## titanium niobium nitride Ti5NbN6 (space group #164)
LDA results
electronic density of states near the Fermi level (within about 0.4 eV): 0.400 states/eV per atom

## tungsten molybdenum nitride WMo2N3 (space group #164)
r²SCAN results
electronic density of states near the Fermi level (within about 0.4 eV): 0.439 states/eV per atom

## titanium molybdenum tungsten telluride TiMo2WTe8 (space group #25), +3% biaxial strain parallel to (010)
rev-vdW-DF2 results
electronic density of states near the Fermi level (within about 0.4 eV): 0.401 states/eV per atom
strain energy Es: 17.46 meV per atom
mean in-plane stress (negative in compression): 3.665 GPa

## intermetallic Fe3Co4PtPd4 (space group #25), in the Fe3Co4PtNi4 lattice
r²SCAN results
electronic density of states near the Fermi level (within about 0.4 eV): 0.517 states/eV per atom
degree of spin polarisation around EF: -52.47 %
max. atomic spin moment ms: 3.050 μ_B

## Si6Ge3CSn2 (space group Cm)
GGA-PBE results
electronic density of states near the Fermi level (within about 0.4 eV): 0.132 states/eV per atom

## HfTiTa2Nb2C6 (space group #156), uniaxial strain ∥ [0001]: +1.2%
LDA results
electronic density of states near the Fermi level (within about 0.4 eV): 0.306 states/eV per atom
strain energy Es: 2.299 meV per atom
uniaxial stress σ (positive in tension): 5.627 GPa

## zirconium mononitride (space group #187)
r²SCAN results
electronic density of states near the Fermi level (within about 0.4 eV): 0.582 states/eV per atom

## titanium niobium vanadium oxide Ti2NbVO8 (space group #47)
r²SCAN results
electronic density of states near the Fermi level (within about 0.4 eV): 0.310 states/eV per atom
degree of spin polarisation around EF: 65.58 %
max. atomic spin moment ms: 1.483 μ_B

## titanium tantalum aluminum carbide Ti3Ta3Al2C4 (space group #156)
TPSS results
electronic density of states near the Fermi level (within about 0.4 eV): 0.356 states/eV per atom

## TaNb3Co8 (space group P-4m2), -2% biaxial strain in the (001) plane
GGA-PBE results
electronic density of states near the Fermi level (within about 0.4 eV): 1.399 states/eV per atom
strain energy Es: 11.41 meV per atom
mean in-plane stress (negative in compression): -8.380 GPa

## FeB-type titanium monosilicide
PBE+SOC results
electronic density of states near the Fermi level (within about 0.4 eV): 0.400 states/eV per atom

## Ca4Al2Mn2O11 (space group P4/mmm)
GGA-PBE results
remark: not the ground state
electronic density of states near the Fermi level (within about 0.4 eV): 0.058 states/eV per atom
degree of spin polarisation around EF: 69.72 %
max. atomic spin moment ms: 2.259 μ_B

## B2 CdAu (space group #221)
MS2 results
electronic density of states near the Fermi level (within about 0.4 eV): 0.246 states/eV per atom

## FeSe (space group Cmme), +1.5% uniaxial strain along [010]
r2SCAN+rVV10 results
electronic density of states near the Fermi level (within about 0.4 eV): 0.332 states/eV per atom
max. atomic spin moment ms: 2.725 μ_B

## intermetallic MnZn3 (space group #123), +1.5% biaxial strain parallel to (100)
revPBE results
electronic density of states near the Fermi level (within about 0.4 eV): 0.442 states/eV per atom
max. atomic spin moment ms: 3.142 μ_B
experimental value: unstrained MnZn3 (α): ordered moment 2.5 μB (for Mn, neutron diffraction)

## ZrWMo2S8 (space group Pmm2)
GFN1-xTB (tight binding) results
remark: doubtful: it relaxed to a cell whose proportions differ from the given one's by over 8%
electronic density of states near the Fermi level (within about 0.4 eV): 0.334 states/eV per atom
Hill shear modulus: 22.92 GPa
Hill-averaged Young's modulus: 60.29 GPa
Poisson's ratio νH in the Hill approximation: 0.315

## CuAl2O2S2 (space group #74), +1.5% strain along [010], no Poisson relaxation
GGA-PBE results
electronic density of states near the Fermi level (within about 0.4 eV): 0.254 states/eV per atom

## copper dioxide (space group #227), +1% biaxial strain parallel to (001)
GGA-PBE results
electronic density of states near the Fermi level (within about 0.4 eV): 0.769 states/eV per atom
degree of spin polarisation around EF: 60.23 %
max. atomic spin moment ms: 0.313 μ_B
strain energy Es: 0.040 meV per atom
mean in-plane stress (negative in compression): 0.432 GPa

## titanium niobium cobalt silicide TiNbCo2Si2 (space group #11)
GGA-PBE results
electronic density of states near the Fermi level (within about 0.4 eV): 0.684 states/eV per atom

## manganese monophosphide (space group #62)
revPBE results
electronic density of states near the Fermi level (within about 0.4 eV): 0.563 states/eV per atom
degree of spin polarisation around EF: -41.76 %
max. atomic spin moment ms: 1.533 μ_B
experimental value: ordered moment 1.29 μB (for Mn)

## cobalt nickel germanide Co4NiGe10 (space group #139)
r²SCAN results
electronic density of states near the Fermi level (within about 0.4 eV): 0.355 states/eV per atom

## ordered PtSe1.5Te0.5 (space group #164), (0001) plane strained biaxially by +2%, remaining dimensions unchanged
LDA results
electronic density of states near the Fermi level (within about 0.4 eV): 0.322 states/eV per atom

## Ga2NP (space group P3m1), at 1.5 GPa
LDA results
electronic density of states near the Fermi level (within about 0.4 eV): 0.059 states/eV per atom

## RuFe2Pd (space group P4/mmm)
r2SCAN+rVV10 results
remark: doubtful
electronic density of states near the Fermi level (within about 0.4 eV): 0.737 states/eV per atom
max. atomic spin moment ms: 3.368 μ_B